With PBE, we obtain for CdCr₅Tm (space group P6₃/mmc) a lattice constant a of 5.058 Å and a lattice constant c of 19.72 Å.

With PBEsol, we obtain for TiRuNi2Si8 (space group Cmmm) (at 4 GPa) a lattice constant a of 6.945 Å, a lattice constant b of 13.02 Å, a lattice constant c of 3.643 Å, a density of 4.951 g/cm³, a mean distance to the nearest neighbour of 2.341 Å and a shortest distance from Ti to its first shell of neighbours of 2.538 Å.

Calculations on sodium iron trifluoride (space group Cmcm) (ferromagnetic) with PBE yield a lattice constant a of 3.151 Å, a lattice constant b of 10.44 Å, a lattice constant c of 7.470 Å, a density of 3.673 g/cm³ and a mean distance to the nearest neighbour of 2.140 Å. Experiment gives NaFeF3 (Cmcm) a = 3.138, b = 10.209, c = 7.459 Å (on the paper's own axes).

Calculations on Au₂Cu₂In₃Sn (space group Pmm2) (ε_biax = -0.5% in the (001) plane) with PBE yield a lattice constant a of 3.698 Å, a lattice constant b of 4.193 Å, a lattice constant c of 10.42 Å, a density of 10.12 g/cm³, a mean distance to the nearest neighbour of 2.747 Å and a shortest distance from Cu to its first shell of neighbours of 2.570 Å.